When BaCeO2F2 in R3m (+1% biaxial strain in the (10-10) plane) is calculated with GGA-PBE, the calculated minimum direct band gap is 1.836 eV.
We ran PBE0@PBE on K5PS4Cl2 in Amm2 (on the lattice of Ag5PS4Cl2) and found that its calculated minimum direct band gap is 4.294 eV.
When aluminum niobium oxide (AlNbO4) in P-4m2 (constrained to the ScNbO4 lattice) is calculated with HSE, the calculated minimum direct band gap is 3.103 eV.
When BiSeBr in Pnma (under uniaxial strain of +1.6% in the [100] direction) is calculated with PBE+D3(BJ), the calculated minimum direct band gap is 1.647 eV. Measurements on BiSeBr (Pnma) find a smallest direct gap of 1.54 eV (film, room-temperature photoluminescence peak).
When ordered In0.5Al0.5N in R-3m (constrained to the ScAlN2 lattice) is calculated with GGA-PBE, the calculated minimum direct band gap is 2.573 eV. Experiment gives In0.5Al0.5N (alloy, wurtzite, P63mc) an optical gap of 2.56 eV (film, sputtered on sapphire, degenerate n-type 10^20-10^21 cm-3, Burstein-Moss shifted).
We ran r²SCAN on lead strontium zirconium oxide (PbSrZr2O6) in Amm2 and found that its calculated minimum direct band gap is 4.207 eV.
We ran GW (G₀W₀@PBE) on NaBiS2 in R-3m and found that its calculated minimum direct band gap is 2.286 eV. When NaBiS2 (alloy, Fm-3m) is measured, the band gap is 1.4 eV (nanostructure, optical absorption).
When PbSi4C5 in I-4 is calculated with GGA-PBEsol, the calculated minimum direct band gap is 2.341 eV.